DFT results

KMgH3 (space group Pm-3m), +1.5% biaxial strain in the (001) plane, other dimensions held | GGA-PBE | calculated energy band gap 2.3 eV
rocksalt MgO, -1.2% (001) biaxial strain | PBE0@PBE | calculated minimum direct band gap 7.046 eV; vs experiment: unstrained MgO (rock salt, Fm-3m): band gap = 7.7 eV
orthorhombic ordered Mg₀.₅Zn₀.₅O (space group Pmn2₁, no. 31) | GGA-PBE | lattice parameter a 3.302 Å | unit-cell parameter b 5.673 Å | c-axis lattice parameter 5.243 Å | mass per unit volume 4.115 g/cm3 | mean distance to the closest neighbouring atom 1.990 Å | minimum nearest-neighbour distance for Zn 2.002 Å
Sn8S3Se3Te2 (space group Pm) | LDA | volume 26 Å^3/atom
tetragonal ordered BaZr₀.₇₅Ti₀.₂₅O₃ (space group P4/mmm, no. 123) | r²SCAN | electron effective mass m* 0.78 m₀
NiBrI (space group R3m) | rev-vdW-DF2 | volume 25 Å^3/atom
GeV3C3Sn (space group Pmm2) | LDA | calculated energy band gap 0.0 eV
hexagonal CoGePd (space group P6₃/mmc, no. 194) | MACE-MPA-0 (machine-learned potential) (remark: not the ground state; without LO-TO splitting) | highest-frequency Γ mode without LO–TO splitting 248 cm-1
rhombohedral CoMnS₂ (space group R3̄m, no. 166), uniaxially strained by -1% along [0001] | LDA | average DOS within approximately ±0.2 eV of the Fermi level 0.784 states/eV per atom | ⟨v_F⟩ 2.994 10⁵ m/s | spin polarization around the Fermi energy -43.52 % | maximum local spin moment 3.626 μ_B
Sr2SbTaO6 (space group I4/m) | GGA-PBE | lowest optical phonon frequency at Γ (imaginary shown as negative) -126.8 cm-1
orthorhombic Al₂CoCu (space group Cmme, no. 67), -1.5% (001) biaxial strain | GGA-PBEsol | average DOS within approximately ±0.2 eV of the Fermi level 0.103 states/eV per atom | E_strain 6.758 meV atom⁻¹ | average in-plane stress (σ_xx + σ_yy)/2 (tensile > 0) -6.250 GPa
CdPbSe2 (space group P4mm), at 2 GPa | r²SCAN+rVV10 | average DOS within approximately ±0.2 eV of the Fermi level 0.124 states/eV per atom
fcc Nb | SevenNet-l3i5 (machine-learned potential) | volume 19 Å^3/atom; vs experiment: Nb (Im-3m): volume = 18.07 Å³/atom (diffraction)
AgPdSi2 (space group Cmcm) | GGA-PBE | volume 17 Å^3/atom
hexagonal Cs₂Se (space group P6₃/mmc, no. 194) | r²SCAN | calculated energy band gap 2.5 eV
trigonal Al₃AsNP (space group P3m1, no. 156) | MACE-MPA-0 (machine-learned potential) | formation energy -0.6 eV/atom